hexagonal MoSSe [P63mc, hexagonal] was studied in optB88-vdW, where its volume per atom equals 19.9 Å^3/atom.

Within r2SCAN, monoclinic ordered CdSe0.375Te0.625 [Pm, monoclinic] (-2.4% [010] uniaxial strain) is found to have a longest Te bond length in the first coordination shell of 2.845 Å and a ⟨ε⊥⟩ of 0.816 %.

Within PBEsol, orthorhombic Ba2CoSe2O6Cl2 [Pnnm, orthorhombic] (-1% [010] uniaxial strain) is found to have a magnetic moment of 0.23 μ_B/atom.

Within LDA, monoclinic ZrPt3Se8 [P2/m, monoclinic] (under biaxial strain of +1.6% in the (001) plane) is found to have a mean density of states in a window of roughly ±0.4 eV centred on EF of 0.296 states/eV per atom.

Within PBEsol, rutile WO2 [P42/mnm, tetragonal] is found to have a mean density of states in a window of roughly ±0.2 eV centred on EF of 0.251 states/eV per atom, a Hill shear modulus of 158.8 GPa, a VRH-averaged elastic modulus E of 407.6 GPa, a single-crystal elastic constant C11 of 458.1 GPa, a single-crystal elastic constant C12 of 348.8 GPa and a single-crystal elastic constant C13 of 167.5 GPa.

Ca2MgH4Sb2O10 [P-1] (on the lattice of Ca2MgH4P2O10) was studied in r2SCAN, where its computed bandgap equals 3.32 eV.

Within PET-OMat-S (machine-learned potential), cubic HfTa3C4 [Pm-3m, cubic] (lattice parameters set to Ta3NbC4 values) is found to have a polycrystalline longitudinal sound velocity of 6.370 km/s, a transverse acoustic velocity vT in polycrystalline form of 3.695 km/s and a θD from elastic constants of 544.4 K.

trigonal Sr2H3I [P-3m1, trigonal] (+1% [1-100] uniaxial strain) was studied in LDA (remark: doubtful), where its electron band mass equals 0.70 m0.

Within LDA, ScSbSe2Te [R3m] (remark: doubtful: the gap is so narrow that the bands may be inverted) is found to have an electron band mass of 0.73 m0.

monoclinic Y2In3BN6 [Cm, monoclinic] was studied in PBEsol (remark: doubtful), where its directional harmonic mean hole mass ⟨1/mh*⟩⁻¹ equals 1.319 m0.

γ-P3N5 [Imm2, orthorhombic] (under biaxial strain of -3.6% in the (001) plane) was studied in LDA, where its directional harmonic mean hole mass ⟨1/mh*⟩⁻¹ equals 0.958 m0, its E(ε) − E(0) equals 47.19 meV atom⁻¹ and its average in-plane normal stress (+ tensile, − compressive) equals -24.21 GPa.

Within r2SCAN, trigonal B2NSb [P3m1, trigonal] is found to have a mean density of states in a window of roughly ±0.2 eV centred on EF of 0.213 states/eV per atom and an average vF of 4.155 10⁵ m/s.

Within HSE06@PBE, monoclinic Li2ZrO3 [C2/c] (-3% biaxial strain in the (001) plane) is found to have a computed Eg^dir of 5.801 eV. Experiment gives unstrained Li2ZrO3 (C2/c) a smallest direct gap of 5.5 eV (powder, UV-vis diffuse reflectance).

Within r2SCAN, tetragonal Ba3HfSn2O9 [P4/mmm, tetragonal] (under biaxial strain of -3% in the (001) plane) is found to have a relative change in the (001) interplanar spacing of 1.947 %.

Within PBE, TiNbSi4 [F222] is found to have an a of 4.822 Å, a cell parameter along the b axis of 8.342 Å, a c of 8.624 Å, a crystallographic density Dx of 4.846 g/cm^3 and a mean NN distance of 2.550 Å.

Within PBEsol, MgZn3O4 [P3m1] (+2.4% biaxial strain in the (0001) plane, other dimensions held) is found to have an electron band mass of 0.18 m0.

tetragonal RhPd [P4/mmm, tetragonal] (-3.6% [110] uniaxial strain, lateral dimensions fixed) was studied in PBEsol, where its lowest zone-center optical phonon frequency (negative if imaginary) equals 171.8 cm-1.

Within PBEsol, a sheet of WMoS2Te2 (+2.4% biaxial strain in its plane) is found to have an E(ε) − E(0) of 13.63 meV atom⁻¹ and a mean normal membrane stress (tension positive) of 2.887 N/m.

Within GW (G0W0 from PBEsol), trigonal YScLa2O6 [P-3m1, trigonal] is found to have a computed Eg^dir of 3.505 eV.

Ag [Fm-3m] was studied in LDA, where its mean density of states in a window of roughly ±0.2 eV centred on EF equals 0.255 states/eV per atom, its average vF equals 14.38 10⁵ m/s, its Hill shear modulus equals 38.21 GPa, its VRH-averaged elastic modulus E equals 105.0 GPa, its single-crystal elastic constant C11 equals 166.3 GPa and its single-crystal elastic constant C12 equals 125.8 GPa. Experiment gives it a shear modulus of 30 GPa (polycrystal, annealed, commercial purity), a Young's modulus of 82.5 GPa (293 K, isotropic value from measured elastic constants), a C11 of 124 GPa (A1, single crystal, 298 K, adiabatic) and a C12 of 93 GPa (cubic, single crystal, 298 K, adiabatic).

Within LDA, tetragonal ZrGeO4 [I-4m2, tetragonal] is found to have a volume per atom of 12.1 Å^3/atom. Experiment gives ZrGeO4 (I41/a) a volume of 10.41 Å³/atom (diffraction).

Within r2SCAN, a two-dimensional (2D) nanosheet of As2STe2 (remark: doubtful) is found to have a VBM depth below vacuum of 6.10 eV.

hexagonal BaAlBO3F2 [P-62c, hexagonal] was studied in PBE0@PBE, where its computed bandgap equals 9.07 eV. Experiment gives it an optical gap of 7.52 eV (UV absorption edge).

Within r2SCAN, monoclinic TlTi5S8 [C2/m, monoclinic] ((001)-plane biaxial strain: +2.4%, cell clamped out of plane) is found to have a mean NN distance of 2.513 Å, a distance from sulfur to the closest atom in its first coordination shell of 2.406 Å and a longest S bond length in the first coordination shell of 2.563 Å.

rhombohedral MnCdTe2 [R3m, rhombohedral] (ferromagnetic (0001) planes stacked antiferromagnetically) was studied in PBE, where its magnetic moment equals 0.00 μ_B/atom.

Within PBE+D3(BJ), CdI2-type SnSe2 (-2.25% [1-100] uniaxial strain) (remark: without LO-TO splitting) is found to have a maximum zone-center phonon frequency (no LO-TO splitting) of 245 cm-1.

Within r2SCAN, monoclinic Ba2LaNbO6 [C2/m, monoclinic] (under biaxial strain of -2.4% in the (010) plane) is found to have a directional harmonic mean hole mass ⟨1/mh*⟩⁻¹ of 1.482 m0, an E(ε) − E(0) of 14.47 meV atom⁻¹ and an average in-plane normal stress (+ tensile, − compressive) of -6.185 GPa.

rhombohedral In6AlP4As3 [R3m, rhombohedral] (-0.5% [0001] uniaxial strain) was studied in PBEsol, where its ⟨ε⊥⟩ equals 0.120 %.

trigonal NaAgCl2 [P3m1, trigonal] was studied in LDA (remark: doubtful: it includes the strain energy of another functional's geometry), where its formation enthalpy equals -1.34 eV per atom.

Within PBEsol, rhombohedral HfWTi3C5 [R3m, rhombohedral] (under biaxial strain of -1% in the (0001) plane) is found to have a mean density of states in a window of roughly ±0.2 eV centred on EF of 0.218 states/eV per atom, an E(ε) − E(0) of 3.947 meV atom⁻¹ and an average in-plane normal stress (+ tensile, − compressive) of -6.180 GPa.

orthorhombic BaCuF4 [Cmc21, orthorhombic] (+2% [100] uniaxial strain) was studied in PBEsol (remark: doubtful), where its σ_uniaxial (tensile > 0) equals 0.841 GPa.

rhombohedral ordered LiTa0.5Nb0.5O3 [R-3, rhombohedral] (under biaxial strain of -1% in the (10-10) plane) was studied in PBE, where its E(ε) − E(0) equals 2.350 meV atom⁻¹ and its average in-plane normal stress (+ tensile, − compressive) equals -3.210 GPa.